Calculated properties

* BaZrTi2O7 [C2]: HSE06 average Ba-site bond length (6 nearest neighbors) 2.704 Å
* Cs2ScI5 [P4/mmm], +1.5% uniaxial strain along [001], other dimensions held: r2SCAN (remark: doubtful) orientationally averaged effective hole mass (harmonic average) 0.934 m₀
* ZrAgGe [P4/nmm, no. 129]: MACE-MPA-0 (machine-learned potential) ΔEf -0.49 eV per atom
* RhCo3Ag3Cu [P-4m2], -1.5% biaxial strain in the (110) plane: PBEsol+DMFT largest paramagnetic-state d-shell local moment at long times 1.670 μ_B, largest instantaneous d-electron local moment 1.878 μ_B
* epsilon-Co [P4132, no. 213], -3.6% biaxial strain in the (001) plane, other dimensions held: r2SCAN magnetization M 1.72 Bohr magnetons per atom [experimental value: unstrained Co (hexagonal, P63/mmc): saturation moment per atom = 1.71 μB (low temperature)]
* RuTi2O6 [P312, no. 149], +1.5% biaxial strain in the (0001) plane, other dimensions held: PET-OMat-S (machine-learned potential) strain-induced change in total energy 7.177 meV per atom, mean in-plane stress σ∥ (positive = tensile) 7.039 GPa
* CuInSnSe4 [Imma, no. 74]: MACE-MPA-0 (machine-learned potential) minimum optical phonon frequency ω_min at the Γ point (imaginary modes negative) 30.22 cm^-1
* Au4BSi [C2/m, no. 12]: HSE06 mean atomic volume 17.0 Å³/atom
* CS2 [P42/mnm, no. 136]: r2SCAN+D3(BJ) (remark: without LO-TO splitting) highest Γ-point phonon frequency 1543 cm^-1 [experimental value: CS2 (Cmce): highest zone-centre phonon = 1530 cm⁻¹ (ATR infrared)]
* CuAg3Cd2Ge2S2Te6 [P1]: HSE06 theoretical direct band gap 0.712 eV
* TlCaSbBr6 [P312, no. 149]: DD-r2SCANH theoretical VBM–CBM gap 3.93 eV
* C14H12F12I2N2 [P-1], at 6 GPa: PET-MAD-S 1.6+D3(BJ) (machine-learned potential) (remark: without LO-TO splitting) highest Γ-point phonon frequency 3212 cm^-1